Calculated properties

Formula, Symmetry, Theory, Average volume per atom [A^3/atom], experimental value
Ag2 Be1 Ge1 S4, I4̄, r²SCAN+rVV10, 19, -
TlTaSe3, Pnma, r²SCAN+rVV10, 26, -
Mo2 Nb5 Ta5, C2/m, r²SCAN, 18, -
Rh1 Y2 Zr2, I4/mmm, r²SCAN, 25, -
cadmium telluride (CdTe), -, HSE06+D3, 33, volume 34.01 Å³/atom (diffraction)
sodium germanate (Na₂GeO₃), Cmc2₁, r²SCAN, 14, volume 13.78 Å³/atom (diffraction)
Mg5 Sr1 Y4, P4/mmm, r²SCAN, 29, -
Na4 S5 Zn3, C2, r²SCAN, 21, -
Ca2 Ge2 O7 Zn1, P4̄2₁m, HSE06, 14, volume 13.66 Å³/atom (diffraction)
barium hydride chloride (BaHCl), P4/nmm, HSE06, 23, volume 23.29 Å³/atom (diffraction)
Sn3 Sr1 Te4, P4/mmm, r²SCAN+rVV10, 33, -
O8 Ru3 Sr2, C2/m, r²SCAN, 14, -
LiSr3Tl, Pmmn, r²SCAN+rVV10, 39, -
Cr2 Te4 V1, C2/m, r²SCAN+rVV10, 25, -
cubic perovskite strontium germanate, -, HSE06, 11, "SrGeO3 (C2/c): volume 15.91 Å³/atom (293 K, diffraction)"
Ge2 Hf2 Sb2 Zr3, Cmcm, r²SCAN+rVV10, 20, -
Sb1 Se3 Te1, P2₁/m, r²SCAN+rVV10, 28, -
KNi4P2, R-3m, r²SCAN, 15, -
cubic barium chloride, Fm3̄m, r²SCAN+rVV10, 32, volume 32.95 Å³/atom (diffraction)
Cd1 Hg1 O2, C2/m, r²SCAN, 16, volume 15.04 Å³/atom (diffraction)
Ca5 Ge3 O11, P1̄, r²SCAN, 14, volume 13.60 Å³/atom (diffraction)
MnGa2Se4, I-42m, r²SCAN, 25, MnGa2Se4 (I-4): volume 24.76 Å³/atom (diffraction)
Cd2 Hf1 O4, C2/m, r²SCAN, 14, -
Au2 Si2 Sm1, I4/mmm, r²SCAN, 19, -